DFT results

NiFe (#187) was studied in DFT-PBEsol, where its volume equals 10.7 Å³/atom. In experiments on NiFe (P4/mmm), the volume is 11.49 Å³/atom (diffraction).
Within DFT-PBE, AgIr (#123) is found to have a volume of 16.1 Å³/atom.